Calculated properties

[PBEsol] hexagonal CaCN2 (calcium cyanamide) in P63/mmc: computed band gap = 3.5 eV
[HISS+SOC] monoclinic MgPbZn2Se2S2 in Cm, constrained to the MgHgZn2Se2S2 lattice: computed band gap = 1.6 eV
[rev-vdW-DF2] beta-bismuth monoiodide: computed band gap = 0.6 eV [experiment: band gap = 0.09 eV (ARPES)]
[HSE06] tetragonal LaNiGa3 in I4mm: computed band gap = 0.0 eV
[HSE06] monoclinic ScO2 (scandium dioxide) in C2/m, biaxial ε∥ = +1.2%, (001) plane: computed band gap = 5.2 eV
[HSE06] Sr3Sb2O8 in R-3m: computed band gap = 4.5 eV
[HSE06] rhombohedral NiCo2HfO6 in R3, biaxial ε∥ = +0.8%, (0001) plane: computed band gap = 2.8 eV
[HSE06] hexagonal SrHOBr in P63mc: computed band gap = 5.7 eV
[r²SCAN] Ba3ZrTi2O9 in Pmm2: computed band gap = 2.6 eV
[r²SCAN] tetragonal Ti4CuAl in P4/mmm: computed band gap = 0.0 eV
[HSE06] pseudobrookite magnesium dititanate: computed band gap = 4.4 eV [experiment: band gap = 3.4 eV (pseudobrookite)]
[PBEsol+D3(BJ)] tetragonal MgCd2S2Se in I4mm (remark: doubtful: the gap is so narrow that the bands may be crossed or inverted): computed band gap = 0.0 eV